DFT results

W₂MoSi₆ (No. 21), under an applied pressure of 5 GPa by GGA-PBEsol (remark: without LO-TO splitting) => maximum zone-center phonon frequency (no LO-TO splitting) 435 cm⁻¹
WSeTe, sheet by Stillinger-Weber (force field) (remark: without LO-TO splitting) => maximum zone-center phonon frequency (no LO-TO splitting) 343 cm⁻¹
KAlF₄ (No. 119) by PET-MAD-S 1.6+D3(BJ) (machine-learned potential) (remark: without LO-TO splitting) => maximum zone-center phonon frequency (no LO-TO splitting) 790 cm⁻¹
Sn₂PbSi (No. 115) by LDA (remark: without LO-TO splitting) => maximum zone-center phonon frequency (no LO-TO splitting) 320 cm⁻¹
InS (No. 225) by GGA-PBEsol (remark: without LO-TO splitting) => maximum zone-center phonon frequency (no LO-TO splitting) 133 cm⁻¹; vs experiment: InS (Pnnm): highest zone-centre phonon 317.6 cm⁻¹ (single crystal, 300 K, Raman scattering)
Sr₅Ge₃H (No. 140) by PET-OMAD-S (machine-learned potential) (remark: without LO-TO splitting) => maximum zone-center phonon frequency (no LO-TO splitting) 793 cm⁻¹
Mg2TiSiO6 (R3) by GGA-PBE (remark: without LO-TO splitting) => maximum zone-center phonon frequency (no LO-TO splitting) 704 cm⁻¹
rock-salt TiN by GGA-PBE (remark: without LO-TO splitting) => maximum zone-center phonon frequency (no LO-TO splitting) 506 cm⁻¹
Ga2PAs (P-4m2), on the lattice of In2PAs by GFN1-xTB (tight binding) (remark: without LO-TO splitting) => maximum zone-center phonon frequency (no LO-TO splitting) 231 cm⁻¹
Al₄SbPAs₂ (No. 6), (001)-plane biaxial strain: -3% by r²SCAN (remark: without LO-TO splitting) => maximum zone-center phonon frequency (no LO-TO splitting) 421 cm⁻¹
Sm₂CuS₄ (No. 139) by PET-OMat-S (machine-learned potential) (remark: without LO-TO splitting) => maximum zone-center phonon frequency (no LO-TO splitting) 449 cm⁻¹
γ-TiCu (No. 129), under an applied pressure of 3 GPa by GGA-PBE (remark: without LO-TO splitting) => maximum zone-center phonon frequency (no LO-TO splitting) 307 cm⁻¹
InGaSeTe (No. 160), (0001)-plane biaxial strain: +1.2% by PET-OMat-S+D3(BJ) (machine-learned potential) (remark: without LO-TO splitting) => maximum zone-center phonon frequency (no LO-TO splitting) 245 cm⁻¹
3C-SiC (F-43m), -3% biaxial strain in the (001) plane, other dimensions held by GGA-PBE (remark: without LO-TO splitting) => maximum zone-center phonon frequency (no LO-TO splitting) 835 cm⁻¹; vs experiment: unstrained SiC (3C (zinc blende), F-43m): highest zone-centre phonon 797.5 cm⁻¹ (292 K, FTIR reflectance)
AuCu3-type YSn₃, ε_[111] = -2.4%, uniaxial by r²SCAN (remark: without LO-TO splitting) => maximum zone-center phonon frequency (no LO-TO splitting) 157 cm⁻¹
CdCo₂O₃ (No. 8) by CHGNet 0.3.0 (machine-learned potential) (remark: without LO-TO splitting) => maximum zone-center phonon frequency (no LO-TO splitting) 415 cm⁻¹